DFT-LDA gives the (10-10) face of silver subfluoride (Ag2F) (P-3m1) (film 7.5 angstroms in thickness) a D(E) averaged from about 0.2 eV below to about 0.2 eV above E_F of 0.156 states/eV per atom. HSE06@PBE predicts that the (110) face of tetragonal rutile tin dioxide (film 13.5 angstroms in thickness) has an IP of 8.9 eV. In experiments on SnO2 (rutile, P42/mnm), the ionisation energy is 8.5 eV. GGA-PBEsol predicts that the (010) face of LiNb2O5 (Pmmn) (film 12.1 angstroms in thickness) has a mean nearest-neighbour distance of 1.903 Å, a slab thickness between the outermost nuclei of 10.71 Å and a closest atom–atom distance of 1.834 Å. GGA-PBEsol predicts that YP2 (Pnma) has a mean atomic volume of 18 Å³/atom.